{"formula": "Pb6SnSe7", "sg": "R-3", "xc": "HSE03", "computed bandgap [eV]": 0.33}
{"formula": "InI (indium(I) iodide)", "sg": "Cmcm", "case": "+1.6% uniaxial strain along [010], other dimensions held", "xc": "HSE06@PBE", "computed bandgap [eV]": 1.73}
{"formula": "MnFe2Ni9", "sg": "P-3m1", "case": "-1.5% biaxial strain in the (0001) plane", "xc": "WC", "computed bandgap [eV]": 0.00}
{"formula": "Ag3Sn", "sg": "P-6m2", "case": "at 5 GPa", "xc": "PBE", "computed bandgap [eV]": 0.00, "expt.": "Ag3Sn (Pmmn) at ambient pressure: band gap 0 eV (a metal, no gap)"}
{"formula": "AlNbAs2Br2", "case": "two-dimensional crystal, -0.8% biaxial strain in its plane", "xc": "HSE06@PBE", "computed bandgap [eV]": 0.99}
{"formula": "NiAsSe3", "sg": "C2/m", "xc": "LDA", "computed bandgap [eV]": 0.00}
{"formula": "LaLuSe3", "sg": "P2_1/m", "xc": "HSE06@PBE", "computed bandgap [eV]": 2.28}
{"formula": "Ge2SeTe", "case": "two-dimensional crystal, +3% biaxial strain in its plane", "xc": "HSE06@PBE", "computed bandgap [eV]": 1.19}
{"formula": "SnS2 (tin disulfide)", "sg": "I-42d", "xc": "LDA", "computed bandgap [eV]": 1.42, "expt.": "SnS2 (P-3m1): band gap 2.34 eV (indirect absorption edge at 5-300 K)"}
{"formula": "CsNdTe2", "sg": "R-3m", "xc": "WC", "remark": "not the ground state", "computed bandgap [eV]": 0.00}
{"formula": "Sn4SSe7", "sg": "P3m1", "xc": "PBE+D3(BJ)", "computed bandgap [eV]": 0.00}
{"formula": "GeSe2", "sg": "Ibam", "xc": "PBE+D3", "computed bandgap [eV]": 0.77, "expt.": "GeSe2 (amorphous): optical gap 2.2 eV (optical absorption)"}